HfNbTi<sub>2</sub>Si<sub>4</sub> [Pmmm, orthorhombic], at 2.5 GPa by RPBE -> DOS within ~0.2 eV of E<sub>F</sub> 0.563 states/eV per atom
B2 IrAl [Pm-3m, cubic] by DFT (PBE) (remark: doubtful) -> DOS within ~0.2 eV of E<sub>F</sub> 0.286 states/eV per atom
K<sub>2</sub>HgO<sub>2</sub> [I4/mmm, tetragonal], -1% uniaxial strain along [110] by PBE+SOC -> atomic volume 21.0 Å^3/atom [measured: unstrained K2HgO2 (I4/mmm): volume = 21.42 Å³/atom (diffraction)]
LaY<sub>5</sub>O<sub>9</sub> [Cm, monoclinic] by DFT (PBE) -> lattice constant a 14.13 Å, length of lattice vector b 3.552 Å, lattice parameter c 8.749 Å, mass density 5.577 g/cm3, ⟨d<sub>NN</sub>⟩ 2.271 Å, cell angle beta (conventional cell) 99.42 °
W<sub>2</sub>MoReSe<sub>8</sub> [P3m1, trigonal], at 8 GPa by DFT (PBE) -> DOS within ~0.4 eV of E<sub>F</sub> 0.237 states/eV per atom, maximum atom-resolved spin moment 0.000 Bohr magnetons
NbRuCN [P3m1, trigonal] by DFT (PBE) -> formation enthalpy -0.12 eV/atom
Ag2AlBZrO6 [R3m] by DFT (PBE) -> lowest optical-branch frequency at the BZ center (negative for an imaginary mode) -223.4 cm⁻¹
Ge3Si3N8 [Imm2], -1.5% biaxial strain in the (001) plane by PBE+D3 -> average electron effective mass 0.36 m_e
L10 NiFe [P4/mmm, tetragonal] by r2SCAN meta-GGA -> elastic constant C<sub>12</sub> 71.28 GPa, elastic constant C<sub>13</sub> 155.9 GPa, elastic constant C<sub>33</sub> 298.4 GPa, elastic constant C<sub>44</sub> 117.8 GPa, maximum atom-resolved spin moment 2.898 Bohr magnetons, ν<sub>VRH</sub> 0.316 [measured: Fe0.5Ni0.5 (alloy, Fm-3m): ordered moment = 2.54 μB (single crystal, for Fe, 300 K, disordered, neutron scattering)]
ordered Hg<sub>0.5</sub>Cd<sub>0.5</sub>Se<sub>0.25</sub>S<sub>0.25</sub>Te<sub>0.5</sub> [Pmm2, orthorhombic], +1% biaxial strain in the (001) plane by PET-OMat-S+D3(BJ) (machine-learned potential) -> ΔE vs. the undeformed cell 0.656 meV/atom, average in-plane stress (tensile positive) 0.340 GPa
CuGaAsCl [Cc, monoclinic] by DFT (PBE) -> calculated direct gap E<sub>g</sub>,dir 0.433 eV
cubic lead difluoride, +1.2% biaxial strain in the (001) plane by WC+SOC -> calculated direct gap E<sub>g</sub>,dir 4.292 eV [measured: unstrained PbF2 (cubic, Fm-3m): band gap = 5.0 eV]
AgCu<sub>2</sub>Ge [Pm, monoclinic] by r2SCAN meta-GGA -> formation enthalpy 0.11 eV/atom
marcasite-type RuTe2 [Pnnm] by DFT (PBEsol) -> formation enthalpy -0.35 eV/atom [measured: RuTe2 (pyrite type, Pa-3): formation enthalpy = -179 kJ/mol, or -0.618 eV/atom (298 K)]
wurtzite cadmium(II) sulfide, -0.8% biaxial strain in the (0001) plane by HSE06 hybrid DFT -> calculated energy gap 1.92 eV [measured: unstrained CdS (P63mc): band gap = 2.5 eV (298 K)]
TiNbO4 [I-4m2], +1.6% biaxial strain in the (001) plane, other dimensions held by CHGNet 0.3.0 (machine-learned potential) -> ΔE vs. the undeformed cell 6.329 meV/atom, average in-plane stress (tensile positive) 4.870 GPa